DFT results

Within MACE-MPA-0 (machine-learned potential), Pt$_4$Pd$_6$LiAg (I4/mmm, #139) is found to have an elastic constant C44 of 68.96 GPa, a Poisson's ratio (Hill average) of 0.345, a longitudinal speed of sound in a polycrystal of 4.018 km/s, a transverse speed of sound in a polycrystal of 1.955 km/s and an elastic Debye temperature of 262.2 K.
CaCuAl (P-62m, #189) was studied in GGA-PBEsol, where its volume equals 19.3 Å³/atom.
Within HSE, LaLuY$_2$O$_6$ (Pm, #6) (uniaxial strain ε = +0.5% along [100]) is found to have a calculated band gap of 5.43 eV.
Within GGA-PBEsol, L12-ordered CrPt$_3$ ((110) biaxial strain, ε$_∥$ = +2.25%, ε$_⊥$ = 0) is found to have a lowest optical phonon at the zone centre (negative if imaginary) of 109.3 cm⁻¹.
Al$_3$N$_2$As (I-4m2, #119) was studied in HISS (remark: without LO-TO splitting), where its highest zone-center phonon frequency equals 681 cm-1.
Within PET-MAD-S 1.6 (machine-learned potential), Cd$_2$SSe (I-42d, #122) is found to have a formation energy of -0.79 eV/atom.
YGe$_2$TaO$_8$ (I-4, #82) was studied in GGA-PBEsol, where its lowest optical phonon at the zone centre (negative if imaginary) equals 138.0 cm⁻¹, its mean electronic relative permittivity equals 4.966, its mean lattice thermal conductivity at 300 K equals 6.123 W/(m K), its lattice thermal conductivity across the c axis at 300 K equals 7.009 W/(m K), its lattice thermal conductivity along the c axis at 300 K equals 4.351 W/(m K) and its mean lattice thermal conductivity at 300 K with a single isotope of each element equals 6.152 W/(m K).
In$_4$NP$_3$ (Pmm2, #25) was studied in HSE03+SOC, where its volume equals 22.8 Å³/atom.
Hf3SSe4Te (P3m1) was studied in rVV10, where its volume equals 26.1 Å³/atom.
Within r²SCAN, Rb$_2$CaCl$_2$I$_2$ (I4/mmm, #139) (at a pressure of 6 GPa) is found to have a change in volume of -18.89 %.
HfZrCu$_2$ (P4mm, #99) was studied in MACE-MPA-0 (machine-learned potential), where its lowest optical phonon at the zone centre (negative if imaginary) equals 103.1 cm⁻¹.
La$_2$Rh (R-3m, #166) (-0.8% biaxial strain parallel to (0001)) was studied in r²SCAN, where its lowest optical phonon at the zone centre (negative if imaginary) equals 61.22 cm⁻¹.
BaCdH2O2F2 (Pm) was studied in r2SCAN+D3(BJ)-ATM, where its mean electron effective mass equals 0.47 m_e.
Within r²SCAN, Ti3InAl2 (P4/mmm) is found to have a resistivity from phonons at 300 K (in the basal plane) of 12.64 μΩ cm, a resistivity from phonons at 300 K (along c) of 58.39 μΩ cm, an electron-phonon coupling constant λ of 0.268 and an electrons' mean free path at 300 K of 7.105 nm.
CdZn$_2$S$_2$Se (C222, #21) (+1.5% biaxial strain parallel to (001)) was studied in GGA-PBEsol, where its energy relative to the unstrained cell equals 2.916 meV/atom and its mean in-plane stress, positive in tension equals 1.556 GPa.
Within revPBE0, KPS$_2$ (P-3m1, #164) is found to have a calculated smallest direct gap of 2.657 eV and a median energy of the optical transitions of 4.691 eV.
PtMn (P4/mmm, #123) (uniaxial strain ε = -0.8% along [001]) was studied in PBEsol+DMFT, where its calculated band gap equals 0.00 eV. As measured, unstrained PtMn (P4/mmm) has a band gap of 0 eV (metallic, no gap).
Within DFT-LDA, MoP (P-6m2) is found to have a volume of 14.0 Å³/atom. In the lab, it shows a volume of 14.35 Å³/atom (diffraction).
Within rigid-ion Morse (force field), magnesium aluminate spinel (+1.6% uniaxial deformation along [110], cell otherwise fixed) is found to have an energy relative to the unstrained cell of 2.525 meV/atom and a uniaxial stress, positive in tension of 5.312 GPa.
Zr$_3$FeZn$_2$ (P4/mmm, #123) was studied in PBEsol+SOC, where its density of states within about 0.2 eV of the Fermi level equals 0.612 states/eV per atom, its largest spin moment on one atom equals 1.049 μB and its largest orbital moment on one atom, in size equals 0.031 μB.
Within LDA+U, MgHgZn$_2$S$_4$ (R3m, #160) is found to have a calculated band gap of 0.97 eV.
Within r2SCAN+D3(BJ), SiGe$_3$Cl$_8$ (Pm, #6) is found to have a formation energy of -0.99 eV/atom.
Ga2Al4N5As (Cm) was studied in SOGGA11, where its formation energy equals -0.74 eV/atom.
InBP$_2$ (Pmc2$_1$, #26) (same cell size and shape as GaBP$_2$) was studied in HSE, where its calculated band gap equals 0.51 eV.